Within r²SCAN+rVV10, the (001) surface of KPb14MoS16 (I4/mmm) is found to have a specific surface energy of 0.39 J/m2. RbAcTa₂O₇ (P4/mmm) was studied in r²SCAN, where its formation energy from the elements equals -3.22 eV per atom. L12 zirconium trialuminide (Pm3̄m) was studied in r²SCAN, where its formation energy from the elements equals -0.50 eV per atom. Experimentally, ZrAl3 (I4/mmm) has a formation enthalpy of -196 kJ/mol (Knudsen effusion). Within r²SCAN, gallium antimonate (P2₁/c) is found to have a D_calc of 6.54 g/cm^3, a signed distance to the hull of all other phases (positive above) of -100 meV per atom and a cohesion energy of 4.59 eV per atom. In experiments on GaSbO4 (rutile, P42/mnm), the density is 6.54 g/cm³. the Ca₃Ni₃Au₂ (0001) surface (R3̄m) (spin polarisation off) was studied in r²SCAN, where its specific surface energy equals 0.85 J/m2. Within r²SCAN, Lu3ZnPO3F2 (R-3m) is found to have a V/N of 13.7 Å3/atom. Within r²SCAN, Ni9Pd4SiTe25 (P3) is found to have a magnetization M of 0.00 μ_B/atom. tantala (P2/m) was studied in HSE06, where its calculated Eg^dir equals 4.25 eV. As measured, Ta2O5 (Amm2) has a band gap of 4.0 eV (powder, diffuse reflectance).